D03 LaMg3 | PBE | atomic volume: 26.4 Å^3/atom; vs measured: volume 26.16 Å³/atom (diffraction)
A-type scandium sesquioxide, (0001) facet, 5.5-Å-thick slab | HSE06 | calculated direct band gap: 5.725 eV; vs measured: bulk Sc2O3 (Ia-3): band gap 6.0 eV (approximate)
zinc-blende gallium monophosphide | PET-OMat-S (machine-learned potential) | atomic volume: 20.9 Å^3/atom; vs measured: volume 20.24 Å³/atom (diffraction)
ZnMgSiGeO6 (R3) | SevenNet-0 (machine-learned potential) | G_Hill: 71.80 GPa | polycrystalline Young's modulus (Hill): 188.5 GPa | elastic stiffness c11: 340.8 GPa | elastic stiffness c12: 141.9 GPa | elastic stiffness c13: 77.26 GPa | elastic stiffness c33: 263.9 GPa
TiZrHfSe6 (P312), sheet, 1L | vdW-DF-cx | ionization potential: 5.37 eV
Mg3Si2GeN6 (P31m) | PBEsol (remark: doubtful) | ⟨ε∞⟩: 5.214
kesterite ZnAg2SiSe4 | optB88-vdW (remark: doubtful) | hole effective mass mh* harmonically averaged over directions: 0.281 m_0
Ta3CN2 (Ama2) | PET-OMat-S (machine-learned potential) | formation energy per atom: -0.90 eV atom⁻¹
Li2Zn2AsP (P-4m2) | RPBE | hole effective mass mh* harmonically averaged over directions: 0.164 m_0 | alloy formation enthalpy from the F-43m parent compounds LiZnP and LiZnAs: 5.168 meV per atom
Al2GaP3 (Imm2), (010) facet, 17.4-Å-thick slab | PBEsol | average nearest-neighbor distance ⟨dNN⟩: 2.350 Å | slab thickness d between the centres of the outermost atoms: 15.86 Å | minimum nearest-neighbour distance: 2.320 Å
ordered Ge0.5Si0.5O2 (P21) | SevenNet-0 (machine-learned potential) | formation energy per atom: -2.25 eV atom⁻¹
PdTiSi2 (P21/m) | PBEsol | atomic volume: 14.7 Å^3/atom
SnHfS4 (Imma) | PBEsol | ρ_calc: 5.160 g cm⁻³ | average nearest-neighbor distance ⟨dNN⟩: 2.543 Å | a: 7.212 Å | unit-cell parameter b: 7.293 Å | lattice parameter c: 10.41 Å | average bond length from Hf to its 6 closest atoms: 2.548 Å
MgCo2O4 (Fd-3m), neutral O vacancy, 28-atom cell, from the pure elements | PBEsol (remark: doubtful: it includes the strain energy of another functional's geometry) | energy of formation: 3.77 eV
h-Al2Ti | PBEsol | density of states within about 0.4 eV of the Fermi energy: 0.486 states/eV per atom
BaSnHf2O6 (Pmm2), F substituting for O (4-fold site), 16.7% F | LDA | calculated widest gap in the density of states around EF: 1.852 eV | calculated electronic gap between occupied and empty levels: 0.000 eV
Sn2SiGe3 (Imm2), (100) surface, 8.3 Å film, hydrogen-capped | PBE+rVV10L | CBM depth below vacuum: 3.96 eV
CdSb-type zinc monoarsenide, (010) facet, 3.7-Å-thick slab | MACE-MPA-0 (machine-learned potential) | surface energy per unit area: 0.39 J m-2
W2Al (Fmmm), (001) facet, 19.6-Å-thick slab | r2SCAN | density of states within about 0.2 eV of the Fermi energy: 0.670 states/eV per atom
CdAs (Pbca), (010) facet, 3.9-Å-thick slab | HSE06@PBE | calculated direct band gap: 1.599 eV
Lu2Si2O7 (lutetium disilicate) (C2/m), (110) facet, 10.6-Å-thick slab | PBEsol | surface energy per unit area: 1.07 J m-2
C (carbon) (Fmmm), sheet, 3-layer slab | LDA | E_vac − EF: 4.51 eV; vs measured: C (graphene, P63/mmc): work function 4.34 eV (monolayer, film)
Al3YN4 (Pmmm) | r²SCAN+rVV10 | formation energy per atom: -1.40 eV atom⁻¹
Cd2ZnSeTe2 (Imm2), Cu substituting for Zn, 1 in 5 | PBE (remark: doubtful) | net spin magnetization integrated over the cell: 0.250 μ_B | largest atomic spin magnetic moment: 0.069 μ_B